yttrium indium nitride Y2In3N5 [R-3m, rhombohedral] by PBEsol → density ρ 7.435 g/cm^3, ⟨dNN⟩ 2.364 Å, cell length a 3.385 Å, unit-cell edge length c 39.99 Å, ⟨dNN⟩ (In site, 6-fold coordination) 2.362 Å
zirconium platinum sulfide ZrPtS4 [P2/m, monoclinic], -4.5% uniaxial deformation along [010] by PBE+D3(BJ) → cell length a 5.714 Å, b lattice parameter 3.446 Å, unit-cell edge length c 5.886 Å, density ρ 5.942 g/cm^3, ⟨dNN⟩ 2.438 Å, minimum first-shell distance around Pt 2.401 Å
cadmium mercury zinc telluride CdHgZnTe3 [P1, triclinic], Cm atomic arrangement with 71% mixed pairs by PBE → cell volume per atom 33.8 Å3/atom
Ca-Mn-Bi compound CaMnBi2 [I-4m2, tetragonal], +3% uniaxial deformation along [100] by PBE → largest atomic spin magnetic moment 3.988 μB [experiment: CaMnBi2 (P4/nmm): ordered moment 3.73 μB (for Mn, at 10 K, by neutron diffraction, on a powder)]
lithium platinum antimonide Li2PtSb [F-43m, cubic] by PBEsol → cell volume per atom 15.5 Å3/atom
ordered Mg0.75Zn0.25O [P3m1, trigonal] by GW (G0W0 from PBEsol) → calculated VBM–CBM gap 4.15 eV
gold magnesium germanide Au4MgGe [P-6m2, hexagonal] by PW91 → cell volume per atom 18.3 Å3/atom
HfSSe, two-dimensional crystal by PBEsol → ⟨dNN⟩ 2.568 Å, z_max − z_min of the atomic positions 3.011 Å, cell length a 3.648 Å, ⟨dNN⟩ (Hf site, 6-fold coordination) 2.591 Å
Cd3GaC [Pm-3m] by PBEsol → cell volume per atom 19.2 Å3/atom
calcium beryllium oxide CaBe3O4 [P-62c, hexagonal] by PBEsol → ΔHf -2.82 eV atom⁻¹
In2BiSbTe6, two-dimensional crystal, uniaxial strain εxx = +2%, x ∥ shortest lattice vector by PBE (remark: doubtful: the gap is so narrow that the bands may be crossed or inverted) → calculated VBM–CBM gap 0.09 eV
barium bismuth tantalum oxide Ba2BiTaO6 [Amm2, orthorhombic], initial space group Amm2 by HSE06@PBE → calculated Eg^dir 1.417 eV [experiment: Ba2BiTaO6 (R-3): band gap 3.2 eV (film, 40 nm, optical absorption)]